Li2GeS3 [C2/m] / r2SCAN meta-GGA / formation energy from the elements: -0.98 eV atom⁻¹
LaBO3 [R3m, No. 160] / r2SCAN meta-GGA / V/N: 12.2 A^3/atom [expt.: LaBO3 (Pnma): volume 12.52 Å³/atom (diffraction)]
HfCrB4 [Cmmm, No. 65] / r2SCAN meta-GGA / theoretical band gap: 0.00 eV
Be2AlAsSe2 [Pmn2_1, No. 31] / r2SCAN+rVV10 / effective mass of the large electron polaron: 0.374 m_0 / hole large-polaron effective mass: 0.468 m_0 / dimensionless Fröhlich parameter α (electrons): 0.36 / Eb of the large electron polaron: 21.7 meV / Fröhlich hole–LO-phonon coupling constant α: 0.47 / Fröhlich polaron binding energy for holes: 28.4 meV
CaTiO3 [R3c] / r2SCAN meta-GGA / electronic part of the relative permittivity at the r²SCAN level: 5.23 [expt.: CaTiO3 (Pnma): electronic permittivity 6 (300 K)]
ordered LaIn0.25Al0.75 [Amm2, No. 38] / r2SCAN meta-GGA / magnetization M: 0.00 μ_B/atom
TiNb3O6 [R-3, No. 148] / r2SCAN+U / theoretical Eg (direct): 0.94 eV
Rb2PdPb6 [P-62m, No. 189] / r2SCAN+rVV10 / formation energy from the elements: -0.20 eV atom⁻¹